Computed values

strontium ferrate(IV) in #194 | r²SCAN | formation energy -2.27 eV/atom
BaLiSb in #194 | r2SCANh | V/N 32.1 Å^3/atom; vs experimental value: volume = 31.22 Å³/atom (293 K, diffraction)
rubidium orthovanadate in #114 | HSE | computed minimum direct band gap 5.62 eV
InMgYb in #189 | r²SCAN | V/N 26.1 Å^3/atom
AgBaP in #109 | GGA-PBEsol | net spin moment 0.00 μB per atom
Sr2FeRhO6 in C2/m | r2SCAN+U | V/N 12.1 Å^3/atom
orthorhombic perovskite lanthanum yttriate | GGA-PBE | ρ_calc 5.91 g/cm^3 | energy relative to the most stable decomposition products 35 meV atom⁻¹ | cohesion energy 7.02 eV/atom
Ni3OsO6 in R3, transition: Curie | r2SCAN linear response | Curie-Weiss temperature from linear response -397 K | magnon band width W_mag (linear-response method) 302 meV
Ba2CrO6Ru in #187 | r²SCAN | maximum magnetic moment on an individual atom 2.07 μ_B | saturation magnetisation μ_0M_s 0.00 T
marcasite-type ruthenium ditelluride | GGA-PBE | net spin moment 0.00 μB per atom
BaBi2MgMn in #156 | r²SCAN | V/N 33.4 Å^3/atom
F13Sb4Tl in #82 | HSE | computed band gap 6.03 eV
CdKP in #129 | HSEsol | computed band gap 1.24 eV
BaFeO5Sr3 in #63 | r2SCAN+U | maximum magnetic moment on an individual atom 3.32 μ_B | saturation magnetisation μ_0M_s 0.00 T | ferromagnetic stabilization energy relative to the lowest competing magnetic order -67 meV per magnetic atom
CaH6Y3 in #164 | GGA-PBE | ρ_calc 3.59 g/cm^3 | energy relative to the most stable decomposition products 28 meV atom⁻¹ | cohesion energy 3.42 eV/atom | DOS at the Fermi level 0.40 per eV per atom
CuSbYb in #194, no spin | r²SCAN | ρ_calc 8.89 g/cm^3 | cohesion energy 3.60 eV/atom | DOS at the Fermi level 0.253 per eV per atom